Calculated properties

Task: estimate the r2SCAN result for Pd3In (Pm-3m, #221) (+1.6% strain along the [111] axis, no transverse cell relaxation).
Answer: DOS near EF (about ±0.2 eV) 0.765 states/eV per atom, average electron speed at the Fermi level 3.651 10⁵ m/s, E_strained − E_unstrained 2.988 meV per atom and uniaxial tensile stress (negative in compression) 3.728 GPa

Q: What does evGW0@r2SCAN give for a two-dimensional (2D) nanosheet of ordered SnSe0.5Te0.5 (both in-plane lattice constants changed by +1%)?
A: The computed minimum direct band gap is 1.864 eV.

Task: estimate the PBEsol result for AgSnBi (F-43m, #216).
Answer: cell volume per atom 26.6 A^3/atom

Task: estimate the r2SCAN result for V8Ga4BC3 (R3m, #160) ((0001) biaxial strain, ε = +1.6%).
Answer: cell volume per atom 12.2 A^3/atom

Q: What does PET-OMat-S (machine-learned potential) give for ZrMoSi (P-62m, #189)?
A: The lowest ω_opt(Γ) (< 0 if imaginary) is 128.7 1/cm.

Q: What does r2SCAN give for LaNiSb2 (P4/nmm, #129)?
A: The DOS near EF (about ±0.2 eV) is 0.605 states/eV per atom.

Q: What does r2SCAN give for Zn4Ga2N (I41/amd, #141)?
A: The cell volume per atom is 14.6 A^3/atom.

Q: What does HSE06 give for Ho2CN2O2 (P-3m1, #164)?
A: The max. atomic spin moment ms is 3.947 Bohr magnetons.

Q: What does HISS give for C7H4I2O (P21)?
A: The computed minimum direct band gap is 3.560 eV.

Task: estimate the PBEsol result for Cs2InBiI6 (R3, #146) (+1.5% shear, axes [1-100] and [0001]).
Answer: average nearest-neighbor distance ⟨dNN⟩ 3.249 Å, shortest I–neighbor distance in the first coordination shell 3.067 Å and maximum distance from I to its first-shell neighbors 3.222 Å

Task: estimate the N12-SX result for Ca2ZnAsSb (Cmc21, #36).
Answer: computed minimum direct band gap 1.263 eV

Task: estimate the optB88-vdW result for MnCo3Ga2 (P-3m1, #164) (at a pressure of 6 GPa).
Answer: magnetic moment 0.72 Bohr magnetons per atom

Task: estimate the WC result for LiHS (Pmc21).
Answer: computed energy band gap 3.27 eV

Task: estimate the HSE06 result for Pt5CuP (P4/mmm, #123) ((001) biaxial strain, ε = -1.5%).
Answer: computed energy band gap 0.00 eV

Task: estimate the HISS result for Pb2SnS3 (Pmmn, #59).
Answer: cell volume per atom 26.8 A^3/atom

Task: estimate the r2SCAN result for LuN2 (Fm-3m, #225).
Answer: cell volume per atom 12.8 A^3/atom

Task: estimate the PET-OMat-S (machine-learned potential) result for TaMoSi (P-62m, #189).
Answer: elastic stiffness constant C44 140.2 GPa, ν (Hill average) 0.266, longitudinal acoustic velocity (polycrystalline average) 5.878 km/s, transverse sound velocity vt of the polycrystalline aggregate 3.321 km/s and Debye characteristic temperature from elastic data 441.7 K

Q: What does N12 give for C2H4N4 (P21/c) (at 1.5 GPa) (remark: doubtful)?
A: The hole effective mass (harmonic mean over directions) is 7.596 mₑ.

Q: What does PBEsol give for Y2ScInN4 (Pmmm)?
A: The hole effective mass (harmonic mean over directions) is 0.417 mₑ.

Task: estimate the rev-vdW-DF2 result for LiO2Br (P42/ncm, #138) ((001) biaxial strain, ε = -2.4%).
Answer: E_strained − E_unstrained 2.653 meV per atom and mean in-plane normal stress in the tension-positive convention -1.181 GPa

Q: What does r2SCAN give for C18H16Cl2N4Pd (P-1, #2) (at a pressure of 0.5 GPa) (remark: doubtful)?
A: The me* is 8.66 mₑ.

Q: What does r2SCAN give for SrPbO3 (Imma)?
A: The computed energy band gap is 0.64 eV.
Measurements on SrPbO3 (Pnma) find a band gap of 1.76 eV (optical).

Task: estimate the LMBJ result for Li2HgSnSSe3 (Cm, #8).
Answer: hole effective mass (harmonic mean over directions) 0.623 mₑ

Q: What does MACE-MPA-0+D3(BJ) (machine-learned potential) give for C6H8N2O2 (P21/c, #14) (at a pressure of 8 GPa)?
A: The lowest ω_opt(Γ) (< 0 if imaginary) is 83.64 1/cm.